Computed values

NbAs (#109)
functional: PBEsol
remark: without LO-TO splitting
top optical phonon: 272 cm-1
expt.: highest zone-centre phonon = 268.2 cm⁻¹ (non-centrosymmetric body-centred tetragonal (NbAs type), single crystal, 300 K, polarized micro-Raman)